BAs3N (P1) by HSE06 hybrid DFT => computed band gap 2.03 eV
rock-salt barium sulphide by HSE06 hybrid DFT => volume 32.9 Å³ per atom [expt.: volume 32.58 Å³/atom (diffraction)]
Cs2Pt4Ge3Si (Cmcm) by r2SCAN meta-GGA => net moment 0.00 μB per atom
In13Ga14Sn2P27 (Pm) by r²SCANh => computed band gap 1.15 eV
Cu6Al5IrTe12 (I-4) by r²SCAN+rVV10 => shear modulus 20 GPa, Young's modulus 55 GPa
BaAu2SnSe4(010) surface (I222) by r2SCAN meta-GGA => ionization potential 5.87 eV
In2GaAlAs4 (R3m) by r²SCAN+rVV10 => volume 25.3 Å³ per atom
Mg3Se2S (Cc) by HSEsol => net moment 0.00 μB per atom